First-principles data

1. SnSi3O8 (space group C2), (001)-plane biaxial strain: +2%: PBE a 7.480 Å, lattice parameter b 7.449 Å, unit cell dimension c 7.333 Å, density ρ 2.690 g/cc, mean NN distance 1.656 Å, shortest Si–neighbor distance in the first coordination shell 1.622 Å
2. GaAlPSb (space group P3m1): rVV10 (remark: without LO-TO splitting) ω_max(Γ) 400 cm^-1
3. Be (space group Fm-3m): PBEsol average volume per atom 7.8 Å³/atom [experiment: Be (P63/mmc): volume = 8.11 Å³/atom (diffraction)]
4. KAg3Se2 (space group C2/m), (010)-plane biaxial strain: +3%: r²SCAN maximum first-shell bond length around silver 3.190 Å, lattice strain perpendicular to the (010) planes -2.004 %